Simulation summary

DFT-PBEsol run on Al2Ge2Te7 (space group C2/m, monoclinic) finished: average volume per atom = 29.4 Å³/atom
WC run on Na2CdSiSe4 (space group I-42m, tetragonal) finished: average volume per atom = 27.7 Å³/atom
PET-MAD-S 1.6 (machine-learned potential) run on wurtzite ZnSe (space group P63mc), -3% uniaxial strain along [11-20] finished: average volume per atom = 22.5 Å³/atom; vs measured: unstrained ZnSe (P63mc): volume = 22.39 Å³/atom (diffraction)
GFN1-xTB (tight binding) run on ordered SnSi2.5Ge0.5C3 (space group R3m, rhombohedral), under 2.5 GPa pressure finished: average volume per atom = 12.8 Å³/atom
SevenNet-0 (machine-learned potential) run on YZrNO2 (space group I2_12_12_1, orthorhombic), under 8 GPa pressure finished: average volume per atom = 13.1 Å³/atom
r²SCAN+D3(BJ) run on C18H16N2O4 (space group P-1) finished: average volume per atom = 9.2 Å³/atom; vs measured: volume = 9.92 Å³/atom (293 K, diffraction)
DFT-HSE06 run on MgGa2HfO6 (space group R3, rhombohedral), uniaxial strain ε = +3% along [0001] finished: average volume per atom = 10.6 Å³/atom
DFT-r2SCAN run on CaSc2SiO6 (space group Cc, monoclinic) finished: average volume per atom = 12.5 Å³/atom
r²SCAN+D3(BJ) run on WHfS2Te2 (space group P-3m1, trigonal) finished: average volume per atom = 22.2 Å³/atom
DFT-PBEsol run on Y2OsNiGe4 (space group Amm2, orthorhombic) finished: average volume per atom = 18.2 Å³/atom
CHGNet 0.3.0 (machine-learned potential) run on ordered Sn0.2Ge0.8Te (space group Cm, monoclinic) (remark: doubtful) finished: average volume per atom = 28.2 Å³/atom
DFT-r2SCAN run on ordered Zn0.4Cd0.6S0.6Se0.4 (space group Imm2, orthorhombic) finished: average volume per atom = 24.2 Å³/atom
PET-OMat-S+D3(BJ) (machine-learned potential) run on ordered W0.25Mo0.75SSe0.5Te0.5 (space group P3m1, trigonal), ordered P3m1 structure with 0% unlike-atom pairs finished: average volume per atom = 19.5 Å³/atom
SevenNet-0 (machine-learned potential) run on MoPt3 (space group Pm-3m, cubic) finished: average volume per atom = 15.7 Å³/atom
DFT-r2SCAN run on Ag2CuAl3 (space group P3m1, trigonal) finished: average volume per atom = 15.5 Å³/atom
DFT-PBEsol run on La2Cu2Au3 (space group C2/m), at 3 GPa finished: average volume per atom = 19.6 Å³/atom
vdW-DF2 run on RuO4 (space group C2/c, monoclinic) finished: average volume per atom = 16.2 Å³/atom
rigid-ion Morse (force field) run on K2NiF4-type Ca2GeO4 (space group I4/mmm, tetragonal) finished: average volume per atom = 11.7 Å³/atom; vs measured: Ca2GeO4 (Pnma): volume = 14.46 Å³/atom (295 K, diffraction)
DFT-r2SCAN run on Ga5Al3N8 (space group Amm2) finished: average volume per atom = 11.0 Å³/atom
DFT-HSE06 run on Sr2Sc2O5 (space group P4/mmm, tetragonal) finished: average volume per atom = 14.5 Å³/atom
EAM (force field) run on CoPdNi4 (space group C2/m, monoclinic), uniaxial strain ε = +3% along [100] finished: average volume per atom = 11.8 Å³/atom
DFT-PBEsol run on KRbCd2Ir2Cl12 (space group C2), +2% uniaxial strain along [100] finished: average volume per atom = 28.8 Å³/atom
DFT-HSE06 run on Fe6Al2SnPb3 (space group Imm2), at 9 GPa finished: average volume per atom = 17.5 Å³/atom
MACE-MPA-0 (machine-learned potential) run on CsTlTaCl6 (space group P3m1, trigonal), (0001)-plane biaxial strain: -1.5% (remark: doubtful: it relaxed to a cell whose proportions differ from the given one's by over 8%) finished: average volume per atom = 32.8 Å³/atom